Computed values

VCo₃B₂ [P6/mmm] by DFT (r2SCAN) -> cell volume per atom 9.3 Å³/atom
B2 ScCu [Pm3̄m] by DFT (r2SCAN) -> cell volume per atom 17.0 Å³/atom; vs measured: volume 17.26 Å³/atom (diffraction)
Lu3AlO6 [R3], at 9 GPa by DFT-PBEsol -> effective mass of electrons 0.42 m0
silver (Ag) [Im3̄m], +3.6% strain along the [001] axis, no transverse cell relaxation by OFR2 -> N(E) within ~0.2 eV of E_F 0.282 states/eV per atom, mean Fermi speed 13.81 10⁵ m/s, strain energy per atom 3.467 meV atom⁻¹, uniaxial tensile stress (negative in compression) 2.704 GPa